First-principles data

Sb$_{2}$SiO$_{5}$ (Imm2) | PBE+D3(BJ) | ρ 4.810 g/cc | mean distance to the closest neighbouring atom 1.864 Å | unit cell dimension a 3.387 Å | unit-cell parameter b 4.848 Å | c-axis length 14.78 Å | average distance from the Si site to its 3 nearest neighbors 1.572 Å
ScZnGe (P-62m) | DFT (LDA) | ρ 6.160 g/cc | mean distance to the closest neighbouring atom 2.583 Å | unit cell dimension a 6.658 Å | c-axis length 3.854 Å | average distance from the Zn site to its 12 nearest neighbors 2.846 Å
PbHfS$_{3}$ (Pm-3m) | DFT-r2SCAN | ρ 6.641 g/cc | mean distance to the closest neighbouring atom 2.674 Å | unit cell dimension a 4.939 Å | average distance from the Hf site to its 6 nearest neighbors 2.470 Å [expt.: PbHfS3 (orthorhombic, Pnma): density 6.84 g/cm³ (X-ray density)]
MnFePt$_{3}$Ni$_{3}$ (P-4m2) | DFT-PBEsol | ρ 14.25 g/cc | mean distance to the closest neighbouring atom 2.591 Å | unit cell dimension a 3.689 Å | c-axis length 7.464 Å | average distance from the Pt site to its 12 nearest neighbors 2.627 Å
AgIn (P-6m2) | DFT-PBEsol | ρ 9.283 g/cc | mean distance to the closest neighbouring atom 2.923 Å | unit cell dimension a 3.179 Å | c-axis length 4.551 Å | average distance from the In site to its 12 nearest neighbors 3.051 Å
ErPtBi (F-43m) | DFT-PBE | ρ 12.18 g/cc | mean distance to the closest neighbouring atom 2.935 Å | unit cell dimension a 6.779 Å | average distance from the Er site to its 4 nearest neighbors 2.935 Å
CuAgB$_{2}$H$_{8}$ (P3m1) | DFT-PBEsol | ρ 3.126 g/cc | mean distance to the closest neighbouring atom 1.345 Å | unit cell dimension a 4.048 Å | c-axis length 7.528 Å | average distance from the Cu site to its 7 nearest neighbors 1.986 Å
CdSnHg2Te4 (Pmmm) | DFT-r2SCAN | ρ 8.153 g/cc | mean distance to the closest neighbouring atom 3.060 Å | unit cell dimension a 4.364 Å | unit-cell parameter b 6.146 Å | c-axis length 8.677 Å | average distance from the Te site to its 6 nearest neighbors 3.076 Å
Ti$_{4}$Hf$_{2}$CN (P-3m1) | DFT-r2SCAN | ρ 7.925 g/cc | mean distance to the closest neighbouring atom 2.348 Å | unit cell dimension a 3.049 Å | c-axis length 14.95 Å | average distance from the Hf site to its 12 nearest neighbors 3.080 Å
defect chalcopyrite ZnGa$_{2}$Se$_{4}$ | DFT-PBE | ρ 4.929 g/cc | mean distance to the closest neighbouring atom 2.462 Å | unit cell dimension a 5.630 Å | c-axis length 11.07 Å | average distance from the Ga site to its 4 nearest neighbors 2.456 Å [expt.: density 5.21 g/cm³ (defect chalcopyrite, structure assignment uncertain), a = 5.496, c = 10.99 Å (thiogallate)]
BaHf$_{3}$O$_{6}$ (R32) | DFT-PBEsol | ρ 9.594 g/cc | mean distance to the closest neighbouring atom 2.096 Å | unit cell dimension a 5.944 Å | c-axis length 13.05 Å | avg. 1NN shell distance (Hf site) 2.139 Å
HfSi$_{5}$N$_{8}$ (I-4) | DFT-PBE | ρ 4.792 g/cc | mean distance to the closest neighbouring atom 1.767 Å | unit cell dimension a 6.703 Å | c-axis length 6.648 Å | average distance from the Hf site to its 4 nearest neighbors 1.995 Å
Ru4GeSn3 (R3) | DFT-PBE | ρ 10.24 g/cc | mean distance to the closest neighbouring atom 2.586 Å | unit cell dimension a 7.329 Å | c-axis length 8.712 Å | average distance from the Sn site to its 13 nearest neighbors 2.960 Å
SrZrPd$_{2}$Bi$_{2}$ (R3m) | DFT-PBEsol | ρ 9.018 g/cc | mean distance to the closest neighbouring atom 2.761 Å | unit cell dimension a 4.647 Å | c-axis length 23.91 Å | avg. 1NN shell distance (Bi site) 2.813 Å
LiH$_{2}$OCl (Cmcm) | DFT-PBEsol | ρ 1.871 g/cc | mean distance to the closest neighbouring atom 1.421 Å | unit cell dimension a 7.559 Å | unit-cell parameter b 7.551 Å | c-axis length 7.515 Å | average distance from the Cl site to its 2 nearest neighbors 2.107 Å [expt.: a = 7.583, b = 7.681, c = 7.623 Å (diffraction, on the paper's own axes); LiH2OCl (phase not stated): density 1.78 g/cm³ (298 K)]
rock-salt CsCl, ε$_{biax}$ = +1% in the (001) plane | DFT-PBEsol | ρ 3.346 g/cc | mean distance to the closest neighbouring atom 3.440 Å | min. Cs–1NN distance 3.440 Å | largest Cs–ligand distance in the first coordination shell 3.485 Å | (001) out-of-plane strain -0.292 % [expt.: unstrained CsCl (halite type, Fm-3m): density 3.23 g/cm³ (high-temperature phase)]